Simulation summary

monoclinic C7F5N (Pc, no. 7)
functional: HSE06+D3
computed band gap: 4.86 eV

tetragonal LiFeO2 (lithium iron oxide) (I41/amd, no. 141), spin-parallel state
functional: DFT-LDA
computed band gap: 0.00 eV

tetragonal V6Ga2C (vanadium gallium carbide) (I4/mmm, no. 139), +1.5% biaxial strain parallel to (100)
functional: BEEF-vdW
computed band gap: 0.00 eV

orthorhombic MgPb3Se2Te2 (Cmmm, no. 65)
functional: M06-HF
computed band gap: 5.70 eV

tetragonal AgCuIn2S4 (silver copper indium sulfide) (I-42m, no. 121), strained +2.25% in shear between [001] and [110]
functional: GGA-PBEsol
computed band gap: 0.00 eV

monoclinic SnSe2 (tin selenide) (C2/c, no. 15)
functional: SCAN
computed band gap: 0.40 eV
measured: SnSe2 (P-3m1): band gap = 1.31 eV (indirect absorption edge at 5-300 K)

orthorhombic Ta3O8 (tantalum oxide) (Pmma, no. 51), -0.75% [010] uniaxial strain
functional: HSE
computed band gap: 0.00 eV

cubic IrSbTe (P213, no. 198)
functional: HSE
computed band gap: 1.25 eV